DFT results

Crystal	Symmetry	Case	Theory	Remark	Highest-frequency Γ mode without LO–TO splitting [cm-1]	observed
8H-SiC	-	-	DFT (PBEsol)	without LO-TO splitting	943	SiC (3C (zinc blende), F-43m): highest zone-centre phonon = 797.5 cm⁻¹ (292 K, FTIR reflectance)
Cu5Ge	Cmmm	-	DFT (PBEsol)	without LO-TO splitting	237	-
LuCaNaH6	P-6	-1.5% biaxial strain in the (0001) plane, other dimensions held	DFT (PBEsol)	without LO-TO splitting	1245	-
ZnFeRuTa	F-43m	-	SevenNet-l3i5 (machine-learned potential)	without LO-TO splitting	205	-
Al2BP3	P3m1	+1% uniaxial strain along [0001]	DFT (r2SCAN)	without LO-TO splitting	701	-
MgCd2Zn5Se8	P3m1	-	PET-OMat-S+D3(BJ) (machine-learned potential)	without LO-TO splitting	322	-
CdZnCuMgSe4	I-4	at 6 GPa	DFT (PBEsol)	without LO-TO splitting	322	-
ZrY2O5	Cmcm	-	DFT (r2SCAN)	without LO-TO splitting	693	-
CrNi	P4/mmm	-	DFT-LDA	without LO-TO splitting	307	-
SbF3	Ama2	at 1.5 GPa	PET-OMAD-S+D3(BJ) (machine-learned potential)	without LO-TO splitting	534	-
ZnCuAs	P63mc	-	HSE12s	without LO-TO splitting	230	-
Li2CsTeBr	I4mm	-	PET-OMAD-S (machine-learned potential)	without LO-TO splitting	365	-
SrZn2O3	Immm	-	DFT (r2SCAN)	without LO-TO splitting	586	-
t-ZrO2	-	-	DFT (PBEsol)	without LO-TO splitting	640	highest zone-centre phonon = 648 cm⁻¹ (tetragonal, powder, Raman spectroscopy)
Zn6S2SeTe3	P3m1	-	Stillinger-Weber (force field)	without LO-TO splitting	416	-
SnSi2O6	Ima2	-	rigid-ion Morse (force field)	without LO-TO splitting	1046	-